InGa2AlSb4 (space group P-42m), Ni substituting for Ga, 1 in 8; PBEsol; calculated E_gap (HOMO-LUMO): 0.000 eV
tetragonal MoTaN (space group P4/nmm), lithium dopant on a tantalum site, 1/8 substitution; r2SCAN; length of lattice vector a: 3.078 Å; c: 7.748 Å; avg. dopant–NN distance (5 neighbors): 2.211 Å; per-atom volume change ΔV/V_0: -0.775 %
trigonal La₂Mg₆Si₃ (space group P31m), neutral lanthanum vacancy, cell size N_atoms = 66; r2SCAN; mean radial displacement of the defect's first coordination shell (positive outward): -0.017 Å; maximum host-atom displacement: 0.299 Å
hexagonal CuNi₂Ru(112̄0) surface (space group P6̄m2), thickness t = 6.4 Å; r2SCAN; near-Fermi-level density of states (DOS, window half-width ≈ 0.2 eV): 1.431 states/eV per atom
D019 Ir₃Mo, nickel dopant on an iridium site, 1/18 substitution; HSE06 (remark: doubtful: it includes the strain energy of another functional's geometry); substitution energy: 0.83 eV
rhombohedral Pd₄Sc₂LaMg(112̄0) surface (space group R3̄m), thickness t = 11.4 Å; HSE06; calculated E_gap: 0.00 eV
trigonal TiLiRb₂Cl₆(101̄0) surface (space group P3̄m1), thickness t = 12.1 Å; r2SCAN; ionization energy: 4.02 eV
paramontroseite VO₂, bismuth dopant on a vanadium site, 1/8 substitution; r2SCAN+rVV10; near-Fermi-level density of states (DOS, window half-width ≈ 0.4 eV): 0.336 states/eV per atom; near-E_F spin polarization: 96.18 %; net spin magnetic moment per cell: 6 μB; maximum atom-resolved spin moment: 0.977 μB
orthorhombic Zn₇S₅Se₂ (space group Imm2), neutral sulfur vacancy (site 3 of 3), cell size N_atoms = 28; r2SCAN+D3(BJ)-ATM; calculated widest band gap in the vicinity of the Fermi level: 2.158 eV; calculated E_gap (HOMO-LUMO): 2.158 eV
triclinic Se₃S₅ (space group P1); rev-vdW-DF2; atomic volume: 25.6 Å³/atom
monoclinic Co₄Nb₃TiSi₄ (space group Pm); HSE06; formation energy per atom: -0.07 eV per atom
orthorhombic Zn₃HgSTe₃(010) surface (space group Amm2), thickness t = 8.5 Å; HISS; ionization energy: 5.96 eV
monoclinic Pd₃PtP (space group C2/m); N12; formation energy per atom: -0.45 eV per atom
trigonal SrH₁₂O₆Cl₂ (space group P321), bromine dopant on a chlorine site, 1/4 substitution; r2SCAN+D3(BJ); substitution energy: 0.38 eV
trigonal VNaCs₂I₆ (space group P3̄m1), neutral argon interstitial defect, cell size N_atoms = 30; HSE06; net spin magnetic moment per cell: 6 μB; maximum atom-resolved spin moment: 2.051 μB
D024 Pt₃Ti (space group P6₃/mmc), strontium dopant on a titanium site (site 2 of 2), 1/12 substitution; HSEsol; near-Fermi-level density of states (DOS, window half-width ≈ 0.4 eV): 0.327 states/eV per atom
monoclinic Ga₆Te₂Se₃S (space group Cm), 2D form, layer number N = 1; HSE06+D3(BJ); calculated E_gap: 2.57 eV
monoclinic Sr₂SbSnP (space group P2₁/m); HISS; calculated E_gap: 1.08 eV
alpha-GeSe (space group Pnma); GW (G0W0 from HSE06); calculated E_gap: 1.34 eV [experimental value: band gap 1.13 eV (single crystal, room-temperature absorption)]
Mg2Ag2Ga2Se5I (space group P1), close pair; r2SCAN+SOC; calculated widest band gap in the vicinity of the Fermi level: 0.567 eV; calculated E_gap (HOMO-LUMO): 0.567 eV
ScZrCoSi2 (space group C2/m), (010) surface, 7.7 Å film; HSE06 (remark: doubtful: it includes the strain energy of another functional's geometry); surface energy: 2.48 J m⁻²
Mn3Sn2S2 (space group R-3m), neutral S vacancy, 28-atom cell, from the pure elements; LDA (remark: doubtful: it includes the strain energy of another functional's geometry); formation enthalpy: 3.52 eV
orthorhombic TiSc₃N₄ (space group Cmmm), hydrogen dopant on a nitrogen site (next to 5 Sc and 1 Ti), 1/16 substitution; PBEsol+DMFT; maximum dynamically screened moment of a d shell in the paramagnetic state: 0.077 μB; max. instantaneous d moment: 1.395 μB
tetragonal CaBaO₂ (space group P4/mmm); PBEsol; atomic volume: 17.6 Å³/atom
Al7As5Sb2 (space group I-4m2), Se substituting for Sb, 1 in 4; HSE06; calculated widest band gap in the vicinity of the Fermi level: 1.304 eV; calculated E_gap (HOMO-LUMO): 0.000 eV
tetragonal Cu₂PSe₄ (space group I4̄2m); PBEsol; near-Fermi-level density of states (DOS, window half-width ≈ 0.2 eV): 0.759 states/eV per atom; polycrystalline shear modulus in the Voigt-Reuss-Hill approximation: 13.73 GPa; VRH-averaged elastic modulus E: 36.89 GPa; stiffness matrix element C11: 45.40 GPa; stiffness matrix element C12: 30.00 GPa; stiffness matrix element C13: 39.01 GPa
La2Ni2GeP (space group Amm2); PBEsol+DMFT; maximum dynamically screened moment of a d shell in the paramagnetic state: 0.082 μB; max. instantaneous d moment: 1.009 μB; mass enhancement factor: 1.205
monoclinic Sn₂AuPdLa (space group P2₁/m); PET-OMat-S (machine-learned potential); polycrystalline shear modulus in the Voigt-Reuss-Hill approximation: 19.54 GPa; VRH-averaged elastic modulus E: 54.32 GPa; ν_VRH: 0.390; speed of sound (longitudinal, polycrystalline): 3.394 km/s; polycrystalline transverse sound velocity: 1.441 km/s; elastic-constant Debye temperature T_D: 168.2 K
rhombohedral GaPdO₂(112̄0) surface (space group R3̄m), thickness t = 5.9 Å; r2SCAN; ionization energy: 5.05 eV
tetragonal Pd₃Ti₅(110) surface (space group P4/mmm), thickness t = 6.1 Å; r2SCAN; avg. NN distance r_NN: 2.653 Å; distance between the top and bottom atomic planes of the slab: 4.266 Å; minimum distance between any two atoms: 2.610 Å
tetragonal GaLiSe₂ (space group I4̄2d); HSE06; strong-absorption onset (α = 10 μm⁻¹): 3.923 eV; reflectance (589 nm): 16.81 %; index of refraction n for 589 nm light: 2.390; extinction coefficient k at 589 nm: 0.000; index of refraction n for 193 nm light: 2.439; extinction coefficient k at 193 nm: 1.552
pyrite-type SiN₂, arsenic dopant on a silicon site, 1/8 substitution; LDA (remark: doubtful: it includes the strain energy of another functional's geometry); substitution energy: 5.79 eV